First-principles data

We ran DFT-r2SCAN on CsCl-type YAg and found that its mass per unit volume is 6.86 g/cm^3, its E_hull (compound itself excluded from the hull) is -43 meV atom⁻¹, its cohesive energy is 3.82 eV per atom and its electronic density of states at the Fermi level N(E_F) is 0.56 per eV per atom.
When Ga2GeO5 (C2/m) (temperature: 300) is calculated with DFT-r2SCAN, the phonon thermal conductivity κ_ph in the direction where it is highest, from the Boltzmann equation with r2SCAN at 300 K is 24.38 W/(m K), the r2SCAN phonon thermal conductivity κ_ph in the direction of poorest heat conduction at 300 K is 6.20 W/(m K), the κ_ph anisotropy (most conductive over least conductive direction) at T = 300 K in r2SCAN is 3.9, the r2SCAN-BTE orientationally averaged lattice thermal conductivity at 300 K in the isotopically pure limit is 14.28 W/(m K), the mode-averaged phonon linewidth normalized by frequency at 300 K with the r2SCAN meta-GGA is 1.4 % and the fraction of the phonon thermal conductivity carried by interband tunneling at 300 K (r2SCAN BTE) is 3 %.
When Li2CaAs2 (I4/mmm) is calculated with DFT-r2SCAN, the magnetic moment is 0.00 Bohr magnetons per atom.
We ran DFT-PBEsol on LaAl2Si2 (P-3m1) and found that its bulk resistivity at room temperature is 19.1 μΩ·cm.
When BaZnSb8 (P4/nmm) (wavelength: 633, thickness: 10) is calculated with PBEsol, for the best-conducting or the mean polarisation, the lowest plasmon energy (best-conducting or mean polarization) is 13.51 eV.
We ran DFT-r2SCAN on Ga2B4P5O20(PO4) (P-4) and found that its magnetic moment is 0.00 Bohr magnetons per atom.
When Li3BaCu2Si2 (R-3m) is calculated with DFT-r2SCAN, the ΔE_f is -0.29 eV per atom.
When Na2UO4 (Cmmm) is calculated with r2SCAN+rVV10, the cell volume per atom is 15.8 Å^3/atom. As measured, Na2UO4 (Pccn) has a volume of 14.49 Å³/atom (diffraction).